First-principles data

* X2-Y2SiO5: HSE06 theoretical bandgap 6.48 eV; vs experiment: optical gap 6.69 eV (8 K)
* Sc2Fe3Al [P63/mmc], (11-22) surface: r2SCAN work function φ 3.73 eV
* triclinic Li5 Ni3 O10 Ti2 [P-1, triclinic]: r2SCAN+U (remark: without scattering by spins) κ_ph,a (300 K, r2SCAN+U BTE) 6.18 W/m-K, r2SCAN+U phonon thermal conductivity in the b direction at 300 K from the Boltzmann transport equation 5.36 W/m-K, κ_L along c at 300 K (r2SCAN+U, phonon BTE) 5.48 W/m-K, largest eigenvalue of κ_lat (r2SCAN+U, phonon BTE, T = 300 K) 6.33 W/m-K, r2SCAN+U BTE mean phonon thermal conductivity at 300 K neglecting phonon-isotope scattering 5.80 W/m-K
* tetragonal Ca1 Cd1 Se4 Zn2 [I-4, tetragonal]: HSE06 theoretical minimum direct band gap 2.40 eV